First-principles data

[GGA-PBEsol] WGeO₄ (space group I4₁md, No. 109): energy of formation = -1.77 eV/atom
[GGA-PBEsol] ZnPInS₄ (space group Imma, No. 74): hole mass (harmonic mean over directions) = 0.679 m_e, shear modulus (Hill average) = 30.32 GPa, Young's modulus (Hill average) = 80.48 GPa, Poisson's ratio (Hill average) = 0.327, longitudinal speed of sound in a polycrystal = 5.373 km/s
[GGA-PBEsol] rhombohedral barium titanate, +3% (101̄0) biaxial strain (remark: without LO-TO splitting): top optical phonon = 558 cm-1; vs lab value: unstrained BaTiO3 (R3m): highest zone-centre phonon 522 cm⁻¹ (single crystal, Raman scattering)
[r²SCAN] VMoP2 (space group Pmc21): density = 6.216 g/cm³, mean distance to the nearest neighbour = 2.385 Å, lattice constant a = 3.228 Å, lattice constant b = 6.175 Å, lattice constant c = 5.597 Å, mean distance from the Mo site to its 10 nearest neighbours = 2.644 Å